Calculated properties

Crystal; Space group; Case; experiment; Theory; Remark; Result
HfTiSnO6; P312; -; -; MS1; -; cell volume per atom 11.5 Å³ per atom
In5P4Sb; I-4; -; -; evGW0@r2SCAN; -; theoretical Eg 1.11 eV
TlCs4Cl5; I4; +1.2% strain applied along the [100] axis; -; DFT (PBEsol); -; cell volume per atom 39.4 Å³ per atom
Zn2Ni3Ca; P6/mmm; -; -; PET-OMat-S (machine-learned potential); -; "Voigt–Reuss–Hill shear modulus 53.41 GPa; VRH Young's modulus 136.7 GPa; elastic stiffness c11 158.4 GPa; elastic stiffness c12 58.79 GPa; elastic stiffness c13 76.03 GPa; elastic stiffness c33 206.4 GPa"
MnRu2As; Fm-3m; -; -; DFT (PBEsol); -; Debye temperature derived from elastic moduli 440.0 K
BaSrPF; P4/nmm; -; -; DFT (PBEsol); -; conduction-band effective mass 0.77 m_0
VBaAsO6; P312; -; -; r2SCAN+D3(BJ); without LO-TO splitting; maximum zone-center phonon frequency (no LO-TO splitting) 740 cm^-1
cubic GaMn3; Fm-3m; -; -; optB86b-vdW; -; cell volume per atom 11.8 Å³ per atom
NiHfSi; P4/nmm; -; -; PET-OMat-S (machine-learned potential); -; compression modulus 164 GPa
TiSeTe; P63mc; -; -; optB88-vdW; doubtful: it includes the strain energy of another functional's geometry; formation enthalpy -0.94 eV per atom
KAsS2; P-3m1; -; -; DFT (r2SCAN); -; "photon energy at which the absorption coefficient reaches 10 μm⁻¹ 2.116 eV; reflectance (589 nm) 37.98 %; n(589 nm) 4.158; imaginary part of the refractive index at 589 nm 0.461; n(193 nm) 0.532; imaginary part of the refractive index at 193 nm 1.679"
Co2YCaGe2; P-3m1; -; -; DFT (PBEsol); -; "elastic stiffness c33 76.78 GPa; elastic stiffness c44 45.97 GPa; VRH Poisson's ratio 0.324; longitudinal sound speed in the polycrystalline material 4.684 km/s; polycrystalline shear wave velocity 2.389 km/s; Debye temperature derived from elastic moduli 303.2 K"
ZnBiCl; Cmcm; -; -; r2SCAN+D3(BJ)-ATM; -; formation enthalpy -0.58 eV per atom
w-BN; -; -1.5% strain applied along the [11-20] axis; BN (hexagonal (h-BN), P63/mmc): smallest direct gap = 6.4 eV (film, 300 K, photocurrent spectroscopy); GW (G0W0@PBEsol); -; theoretical lowest direct band-gap energy E_dir 10.32 eV
InAgSeTe; R3m; -; -; DFT (PBEsol); -; electronic density of states near the Fermi level (within about 0.2 eV) 0.061 states/eV per atom
La2O; P63mc; -; -; hybrid DFT (HSE06); without LO-TO splitting; maximum zone-center phonon frequency (no LO-TO splitting) 226 cm^-1
Li4NCl; R-3m; (0001) in-plane biaxial strain of +1%, no out-of-plane cell relaxation; -; PBE0@PBE; -; theoretical Eg 3.58 eV
AuLiH2; R-3m; -; -; PBEsol+D3; -; "elastic stiffness c44 27.66 GPa; VRH Poisson's ratio 0.281; longitudinal sound speed in the polycrystalline material 3.144 km/s; polycrystalline shear wave velocity 1.736 km/s; Debye temperature derived from elastic moduli 272.3 K"
SnRaCl3F3; P1; -; -; r2SCAN+SOC; doubtful; reciprocal of the direction-averaged inverse hole effective mass 5.777 m_0
RuBe2H6; Fm-3m; -; -; BLYP; without LO-TO splitting; maximum zone-center phonon frequency (no LO-TO splitting) 2204 cm^-1
Al2PtTi; P4/mmm; lattice fixed to that of TiNiAl2; -; DFT (PBEsol); -; intrinsic resistivity at 300 K 17.2 μΩ-cm
GaNi2CaSi; I4mm; -; -; DFT (PBEsol); -; "electronic density of states near the Fermi level (within about 0.2 eV) 0.627 states/eV per atom; Voigt–Reuss–Hill shear modulus 40.96 GPa; VRH Young's modulus 108.0 GPa; elastic stiffness c11 158.2 GPa; elastic stiffness c12 43.48 GPa; elastic stiffness c13 86.38 GPa"
Mo2SSe2Te; R3m; biaxially strained by -1.2% in the (0001) plane; -; MACE-MPA-0+D3(BJ) (machine-learned potential); -; frequency of the lowest Γ-point optical mode (negative values denote imaginary frequencies) 19.14 cm^-1
Rb6OTe2; P-3m1; -; -; DFT (r2SCAN); -; highest Γ-point phonon frequency of the simulation cell 261.6 cm^-1
GaInKNaF6; F-43m; strained +1.5% in shear between [001] and [110]; -; DFT (r2SCAN); -; "strain energy 0.119 meV per atom; shear stress component 0.182 GPa"
ZnHg2Cd2Se5; Cm; biaxially strained by -1.5% in the (001) plane; -; DFT (PBEsol); -; "strain energy 2.349 meV per atom; mean in-plane normal stress in the tension-positive convention -0.926 GPa"
Mo2W5Ta; I4/mmm; -; -; DFT (PBEsol); -; theoretical Eg 0.00 eV
Ga2Al3ZnCa3; P-62m; -; -; SevenNet-0 (machine-learned potential); -; formation enthalpy -0.40 eV per atom
PbCd4Te5; Imm2; -; -; DFT (r2SCAN); -; "lattice parameter a 4.666 Å; lattice constant b 24.19 Å; unit-cell edge length c 6.650 Å; theoretical density 5.730 g/cm³; mean NN distance 2.867 Å; avg. distance from Te to its 4 NNs 2.907 Å"
HfPbO3; Cm; -; -; SevenNet-0 (machine-learned potential); -; formation enthalpy -2.61 eV per atom
AuCaP; P63/mmc; -; volume = 20.47 Å³/atom (diffraction); DFT (r2SCAN); -; cell volume per atom 20.8 Å³ per atom
Zn6S2TeSe3; P1; -; -; hybrid DFT (HSE06); -; theoretical Eg 2.45 eV